DFT results

ZnPtHf₄ in #12 by SevenNet-0 (machine-learned potential) => formation energy -0.48 eV per atom
ZnSnO₂ in #115 by MACE-MPA-0 (machine-learned potential) (remark: doubtful: it relaxed to a cell whose proportions differ from the given one's by over 8%) => formation energy -1.21 eV per atom
AlLuSi₂O₇ in #15 by r²SCAN => formation energy -3.25 eV per atom
Sn₃SiS₄Se₄ in #164 by rev-vdW-DF2 => formation energy -0.38 eV per atom
Li₄NCl in #166 by GGA-PBEsol => formation energy -0.93 eV per atom
InB₇N₄P₄ in #25 by DFT-LDA (remark: doubtful: it includes the strain energy of another functional's geometry) => formation energy -0.40 eV per atom
Y2V2AlSb in Amm2 by GGA-PBEsol (remark: not the ground state) => formation energy -0.23 eV per atom
GaIn₃Se₄ in #156 by PBE+D3 (remark: doubtful: it includes the strain energy of another functional's geometry) => formation energy -0.54 eV per atom
SnFeCsO₄ in #44 by PBE+U => formation energy -1.83 eV per atom
ZnMgO₂ in #8, Cm order with 50% unlike pairs by TPSS (remark: doubtful: it includes the strain energy of another functional's geometry) => formation energy -2.07 eV per atom
WTeO₆ in #123 by GGA-PBE (remark: doubtful: it includes the strain energy of another functional's geometry) => formation energy -1.37 eV per atom
LaGe₂SbTe₅ in #156 by GGA-PBE (remark: doubtful: it includes the strain energy of another functional's geometry) => formation energy -0.46 eV per atom
Ru₃AgPt in #160 by PET-OMAD-S (machine-learned potential) => formation energy 0.23 eV per atom
ReWS₃Se in #156 by DFT-LDA => formation energy -0.67 eV per atom
ZrTiO₄ (zirconium titanate) in #115 by DFT-LDA => formation energy -3.51 eV per atom [measured: ZrTiO4 (orthorhombic alpha-PbO2 type, disordered, Pbcn): formation enthalpy = -2015 kJ/mol, or -3.481 eV/atom (powder, 298 K, oxide-melt solution calorimetry with tabulated oxide enthalpies)]
NbScSi₂ in #26 by PET-OMAD-S (machine-learned potential) => formation energy -0.81 eV per atom